Calculated properties

Task: estimate the DFT-PBEsol result for a free-standing 2D crystal of Hf1 Se8 Sn2 Zr1 (-2.4% uniaxial strain along a shortest lattice vector).
Answer: uniaxial stress as force per unit width (positive for tension) -0.625 N/m

Task: estimate the DFT-r2SCAN result for Ga4Br7 (R-3m) (+1.5% biaxial strain in the (0001) plane).
Answer: εzz (z normal to the (0001) plane) -0.345 %

Task: estimate the PBE+D3(BJ) result for Se3 Te3 Ti2 V1 (P3m1).
Answer: ρ 6.285 g/cc, average nearest-neighbour interatomic distance 2.587 Å, a 3.534 Å and average Ti-site bond length (6 nearest neighbors) 2.641 Å

Experimentally, unstrained Sr2ZnMoO6 (I4/m) has a band gap of 2.7 eV (powder, diffuse reflectance).
Q: What does HSE06@PBE give for cubic Sr2ZnMoO6 (-3% biaxial strain in the (110) plane)?
A: The theoretical electronic band gap is 3.9 eV.

Q: What does PET-MAD-S 1.6+D3(BJ) (machine-learned potential) give for a sheet of Sb2SeTe2 (remark: without LO-TO splitting)?
A: The highest phonon wavenumber at q = 0 (without LO–TO splitting) is 193 1/cm.

Task: estimate the DFT-PBE result for FePb2TaO6 (Fm-3m) (-2% uniaxial strain along [001]) (remark: not the ground state).
Answer: magnetic moment 0.5 Bohr magnetons per atom

Q: What does DFT-PBEsol give for Mn2SeTe (R-3m)?
A: The magnetic moment is 0.0 Bohr magnetons per atom.

Task: estimate the DFT-PBE result for Al3 Au2 Ga3 Ir2 (Pm) (+1.6% uniaxial strain along [001]).
Answer: density of electronic states g(E) within roughly 0.2 eV on either side of the Fermi level 0.212 states/eV per atom

Q: What does DFT-PBEsol give for Hf1 Sn1 Te4 (Imma)?
A: The density of electronic states g(E) within roughly 0.4 eV on either side of the Fermi level is 0.495 states/eV per atom.

Q: What does DFT-PBEsol give for Br2 Cs1 I1 Pb1 (P4/mmm) (+1.6% uniaxial strain along [110]) (remark: without LO-TO splitting)?
A: The highest phonon wavenumber at q = 0 (without LO–TO splitting) is 87 1/cm.

Q: What does DFT (LDA) give for Hg6S3SeTe2 (P3m1) (remark: doubtful)?
A: The E_form is -0.2 eV per atom.

Task: estimate the DFT (LDA) result for As2 Hf1 Os2 Ti1 (Amm2) (+1% biaxial strain in the (100) plane).
Answer: longest As–neighbour distance in the first coordination sphere 2.971 Å and εzz (z normal to the (100) plane) -1.955 %

Task: estimate the SCAN result for Hf3W3Zr2C4 (P3m1).
Answer: density of electronic states g(E) within roughly 0.4 eV on either side of the Fermi level 0.607 states/eV per atom

Task: estimate the PBE+U result for LiLuMn3O8 (P3m1).
Answer: V/N 11 Å^3/atom

Experimentally, InSe (P63/mmc) has a band gap of 1.34 eV (as the energy of the lowest free exciton, at 17 K, by optical absorption, on a single crystal).
Q: What does PBEsol+D3(BJ) give for β-indium monoselenide?
A: The theoretical lowest direct band-gap energy E_dir is 0.258 eV.

Q: What does DFT-r2SCAN give for Ge2 Ti1 W1 (Pmm2) (-0.75% uniaxial strain along [001])?
A: The longest W–neighbour distance in the first coordination sphere is 3.136 Å and the strain averaged over the two transverse directions is 0.225 %.